{"compound": "TiIrGe", "space_group": "P-6m2", "method": "DFT (PBEsol)", "elastic Debye temperature θ_D [K]": 364.6, "expt.": "TiIrGe (Pnma): Debye temperature 399 K (polycrystal, calorimetric, T^3 term of low-temperature specific heat)"}
{"compound": "BaAl4O7 (barium aluminum oxide)", "space_group": "No. 15", "system": "+3.6% [001] uniaxial strain", "method": "MACE-MPA-0 (machine-learned potential)", "E_strained − E_unstrained [meV/atom]": 8.695, "uniaxial stress (+ tensile, − compressive) [GPa]": 5.427}
{"compound": "intermetallic BaMgCu", "space_group": "No. 129", "method": "DFT (LDA)", "electronic DOS in a window of about ±0.2 eV centered on the Fermi energy [states/eV per atom]": 0.733}
{"compound": "yttrium disilicide", "space_group": "No. 191", "method": "DFT (PBEsol)", "electronic DOS in a window of about ±0.2 eV centered on the Fermi energy [states/eV per atom]": 0.578, "Fermi-surface average of v_F [10⁵ m/s]": 6.973}
{"compound": "wurtzite indium(III) phosphide", "method": "DFT (r2SCAN)", "crystallographic density D_x [g/cc]": 4.707, "average nearest-neighbor distance [Å]": 2.554, "lattice constant a [Å]": 4.167, "unit-cell edge length c [Å]": 6.841, "average P-site bond length (4 nearest neighbors) [Å]": 2.556, "expt.": "InP (F-43m): density 4.81 g/cm³; InP (P63mc): a = 4.142, c = 6.801 Å (nanostructure, X-ray diffraction)"}
{"compound": "BaPtS3 (barium platinum sulfide)", "space_group": "No. 194", "method": "GW (G0W0 from r2SCAN)", "theoretical bandgap energy [eV]": 1.8}
{"compound": "Pd4CoNiIn6", "space_group": "I4/mmm", "method": "DFT (r2SCAN)", "K_0 [GPa]": 124}
{"compound": "osmium tetrachloride", "space_group": "No. 65", "system": "(001) biaxial strain, ε = +2%", "method": "HSE06+D3", "theoretical bandgap energy [eV]": 2.1}
{"compound": "GeSb2S4", "space_group": "No. 119", "method": "r2SCAN+SOC", "remark": "doubtful: it includes the strain energy of another functional's geometry", "heat of formation [eV per atom]": -0.1}
{"compound": "intermetallic Nb4Pd3", "space_group": "No. 191", "method": "DFT (r2SCAN)", "volume [A^3/atom]": 17}
{"compound": "Ti5Se6", "space_group": "R-3m", "method": "r2SCAN+rVV10", "electronic DOS in a window of about ±0.4 eV centered on the Fermi energy [states/eV per atom]": 0.925}
{"compound": "MgHf4InC2 (magnesium hafnium indium carbide)", "space_group": "No. 187", "method": "PET-OMat-S (machine-learned potential)", "lowest zone-centre optic mode frequency (negative when imaginary) [cm-1]": 34.94}